DFT results

SnN2F2 (space group Cm) by r²SCAN+rVV10 → m*h,a 1.4 m_e, m*h,b 1.8 m_e
yttrium magnesium nitride (Y3MgN) (space group R-3c) by DFT-r2SCAN → imaginary part of the interband dielectric function at 3 eV 11, imaginary part of the interband dielectric function at 5 eV 4.3
radium uranium arsenide (RaUAs2) (space group R-3m) by r²SCAN+rVV10 → computed SOC-corrected band gap 0.00 eV
BaGeO3 (space group C2/c) by r²SCAN shifted to the HSE06 gap → index of refraction at 589 nm for light polarized 4° from the c-axis 1.77, b-axis refractive index at 589 nm 1.80, n(589 nm) nearly ⊥ bc 1.80; vs experiment: BaGeO3 (hexagonal): refractive index = 1.678 (at 589 nm, least principal value)
C15H12FN3O2 (space group P-1) by r²SCAN+rVV10 → E_form -0.18 eV per atom
AlNbCl8 (space group Cmcm) by r²SCAN+rVV10 → ρ 2.52 g/cm³
Sr2CuIO6 (space group I4/m) by DFT-r2SCAN → mean Bader effective charge QB of Sr 1.65 e, mean Bader effective charge QB of Cu 1.04 e, mean Bader effective charge QB of I 3.25 e, mean Bader effective charge QB of O -1.27 e
zirconium tin sulfide (ZrSnS3) (space group Pnma) by DFT-HSE06 → computed direct band gap 1.52 eV, computed SOC-corrected band gap 1.52 eV, computed min. direct gap (incl. SOC) 1.52 eV; vs experiment: band gap = 1.21 eV (powder, optical measurement)
Eu2(SO4)3 (space group R-3c) by DFT-r2SCAN → E_form -2.09 eV per atom
SrPdRuO6 (space group P312) by DFT-HSE06 → computed VBM–CBM gap 0.81 eV
Y4CoCu3 (space group Pmm2) by DFT-r2SCAN → DOS(EF) 0.68 per eV per atom
Fe4Pd5Pt intermetallic (space group P4/mmm) by DFT-r2SCAN → plasma energy ħω_p 6.24 eV, RMS Fermi velocity 5.62 ×10⁵ m/s, product of electrical resistivity ρ and carrier mean free path λ 8.41 ×10⁻¹⁶ Ω m², smallest principal plasma frequency 4.94 eV, largest principal plasma frequency 6.79 eV, product of resistivity and electron mean free path along the most favourable axis 6.72 ×10⁻¹⁶ Ω m²
Th4GeAsS2 (space group P2/m) by r²SCAN+rVV10 → reflectance trough wavelength 440 nm, reflectance at the local minimum of the reflection spectrum 27 %
LiCu(SO4)(OH) (space group P21/m) by DFT-r2SCAN → m*h,b 2.4 m_e, hole mass 11° off [101] 16 m_e, hole mass 17° off [10−1] 29 m_e
half-Heusler ZrNiSb by DFT-r2SCAN → E_form -0.69 eV per atom
ordered Sr0.5Ca0.5Ga (space group Cmcm) by DFT-r2SCAN → nearest-neighbour Ga–Ga distance 2.57 angstrom, distance between the nearest calcium and gallium atoms 3.22 angstrom, distance between the nearest strontium and gallium atoms 3.31 angstrom
Rb2Li2ThSe4 (space group C2/m) by DFT-HSE06 → computed direct band gap 2.96 eV, computed SOC-corrected band gap 2.88 eV, computed min. direct gap (incl. SOC) 2.90 eV
Ni(AsF6)2 (space group P-1) by r²SCAN+U+rVV10 → E_form -2.29 eV per atom
Bi3AsO7 (space group C2221) by r²SCAN shifted to the HSE06 gap + SOC → n (E ∥ a, λ = 589 nm) 2.62, b-axis refractive index at 589 nm 2.67, index of refraction for c-polarized light (589 nm) 2.65
copper vanadium oxide (CuV5O12) (space group C2) by r²SCAN+U → second-order elastic constant C46 -3.9 GPa
lithium strontium plutonium bromide (Li2SrPuBr8) (space group P-1) by r²SCAN+rVV10 → effective mass of holes at 22° to the a-axis 1.8 m_e, hole mass 22° off [1−10] 8.9 m_e, hole effective mass at 18° from the normal to the ab plane 11 m_e
Y3Ni4Sn2 (space group C2/m) by DFT-r2SCAN → unscreened Drude plasma energy 3.07 eV, lowest unscreened intraband plasma energy over electric-field directions 2.46 eV, lowest bulk plasmon energy 13.75 eV, localized surface plasmon resonance quality factor −ε1/ε2 at 633 nm 0.20, solar-weighted absorptance of an optically thick sample 43 %, daylight transmittance of a 10 nm film 31 %
Na3AsSO3·7H2O (space group P21) by DFT-r2SCAN → ρ 2.00 g/cm³
K2NiF4-type Ca2GeO4 by DFT-HSE06 → computed VBM–CBM gap 5.09 eV
lanthanum ruthenium iridium silicide (La2RuIr3Si4) (space group P-4m2) by DFT-r2SCAN → magnitude of CQ(Ru) 98.6 MHz, highest nuclear quadrupole resonance frequency of ruthenium 29.6 MHz
Sr4GeN4 (space group P21/c) by DFT-r2SCAN → second-order elastic constant C46 13.5 GPa
CoCu intermetallic (space group P3m1) by DFT-r2SCAN → avg. Bader vol. (Co) 10.9 Å³, avg. Bader vol. (Cu) 11.3 Å³
Li3OsCl8 (space group C222) by DFT-r2SCAN → E_form -1.30 eV per atom
BaCaZn2Ga2 intermetallic (space group P-3m1) by DFT-r2SCAN → Ba 5p electron count per atom (filled states) 6.0, EF-referenced center of mass of the occupied Ba 5p partial DOS -13.90 eV, Zn 3d electron count per atom (filled states) 10, EF-referenced center of mass of the occupied Zn 3d partial DOS -7.26 eV, Ga 4s electron count per atom (filled states) 1.6, EF-referenced center of mass of the occupied Ga 4s partial DOS -6.04 eV
Ca2PtGa3 intermetallic (space group Cm) by DFT-r2SCAN → mean Bader effective charge QB of Ca 1.38 e, mean Bader effective charge QB of Pt -1.61 e, mean Bader effective charge QB of Ga -0.38 e
C15H14ClN5O4 (space group C2/c) by r²SCAN+rVV10 shifted to the HSE06 gap → index of refraction at 589 nm for light polarized 37° from the c-axis 1.55, refractive index at 589 nm for light polarized at 19° to a 2.09, b-axis refractive index at 589 nm 2.15
Mg3WRh4 (space group I4/mmm) by DFT-r2SCAN → N(EF) including spin-orbit coupling 0.23 per eV per atom, atomisation energy per atom including spin-orbit effects 4.68 eV per atom